Calculated properties

- molybdenum disilicide in Pnma: r2SCAN meta-GGA mean atomic volume 14.1 Å^3/atom [measured: MoSi2 (I4/mmm): volume 13.42 Å³/atom (diffraction)]
- Cs₂H₂Te in C2/c, +2% isotropic strain within the (010) plane: PET-OMAD-S (machine-learned potential) mean atomic volume 33.5 Å^3/atom
- Ag₃Pt₃NiSn in Amm2: SevenNet-l3i5 (machine-learned potential) mean atomic volume 16.7 Å^3/atom
- C₁₄H₈S₂ in P2₁/c: rVV10 mean atomic volume 10.7 Å^3/atom [measured: volume 11.53 Å³/atom (293 K, diffraction)]
- ordered Mg₀.₂₅Zn₀.₇₅S₀.₂₅Se₀.₇₅ in P3m1: SG4 mean atomic volume 22.4 Å^3/atom
- ordered HfTiCdAl₀.₅Ga₀.₅ in Pmm2: DFT (PBEsol) mean atomic volume 17.8 Å^3/atom
- Nb₆Ni₇ in R3̄m: r2SCAN+rVV10 mean atomic volume 13.6 Å^3/atom
- SrNiPdSn₂ in P4/nmm: PET-OMat-S (machine-learned potential) mean atomic volume 22.7 Å^3/atom
- ordered Rb₀.₂₅K₁.₇₅O in Imm2: MACE-MPA-0 (machine-learned potential) mean atomic volume 27.4 Å^3/atom
- C₂H₅O₃Re in P2₁/c, P = 3 GPa: rVV10 mean atomic volume 9.3 Å^3/atom [measured: C2H5O3Re (P21/c) at ambient pressure: volume 11.16 Å³/atom (150 K, diffraction)]
- Sn4NO in I41md: DFT (PBEsol) mean atomic volume 21.7 Å^3/atom
- SrPb₄Se₄S in Immm: PET-MAD-S 1.6 (machine-learned potential) mean atomic volume 29.2 Å^3/atom
- Na₄AuI₅ in R3̄m: r2SCAN meta-GGA mean atomic volume 32.2 Å^3/atom
- AgNi₂IO₆ in R3, +2% isotropic strain within the (0001) plane: DFT (PBEsol) (remark: not the ground state) mean atomic volume 11.5 Å^3/atom
- Mn₂Fe₂Al₇ in C2/m: PET-OMat-S (machine-learned potential) mean atomic volume 13.5 Å^3/atom
- Ti₃VN₄ in Cmmm: rMS-RPBEl mean atomic volume 9.4 Å^3/atom
- In₄NPAs₂ in P4̄m2: DFT (PBEsol) mean atomic volume 23.8 Å^3/atom
- AgI₃ in R3̄m: r2SCAN meta-GGA mean atomic volume 39.7 Å^3/atom
- Hf3FeNi2 in P4/mmm: PET-OMat-S (machine-learned potential) mean atomic volume 15.8 Å^3/atom
- La₆SbBi₅ in C2/m: MACE-MPA-0 (machine-learned potential) mean atomic volume 36.9 Å^3/atom
- ordered Cs₂Rb₀.₅K₀.₅P in P6̄2m: r2SCAN meta-GGA mean atomic volume 43.0 Å^3/atom
- ordered Mg₀.₅Zn₀.₅GeO₂ in Pmm2: r2SCAN+D3(BJ) mean atomic volume 11.6 Å^3/atom
- ordered In₁.₂₅Ga₀.₂₅Al₀.₅NSb in Pm: PET-MAD-S 1.6 (machine-learned potential) mean atomic volume 22.2 Å^3/atom
- Sr₂RuCuZn₆ in C2/m, +1% isotropic strain within the (001) plane: BEEF-vdW mean atomic volume 22.2 Å^3/atom
- Al₆Se₅S in P3m1, P = 0.5 GPa: rev-vdW-DF2 mean atomic volume 24.1 Å^3/atom
- Ba₄Ag₈SnBiAs₆ in I4̄2m: DFT (PBEsol) mean atomic volume 23.6 Å^3/atom
- γ-selenium dioxide, -1% isotropic strain within the (001) plane: PET-OMat-S+D3(BJ) (machine-learned potential) mean atomic volume 14.5 Å^3/atom [measured: unstrained SeO2 (P42/mbc): volume 14.58 Å³/atom (139 K, diffraction)]
- Ba₂ScBiO₂Te₃ in Cm: DFT (PBEsol) mean atomic volume 27.7 Å^3/atom
- B₃N₂P in Fmm2, P = 1 GPa: DFT-LDA mean atomic volume 10.8 Å^3/atom
- Ge2H6O2S in Cmcm: r2SCAN+D3(BJ)-ATM mean atomic volume 14.1 Å^3/atom
- PbSnSeTe in P4mm, uniaxial strain ε = +1.5% along [001]: DFT (PBEsol) mean atomic volume 30.4 Å^3/atom
- ScRu₂ in Fd3̄m: DFT (PBEsol) mean atomic volume 15.9 Å^3/atom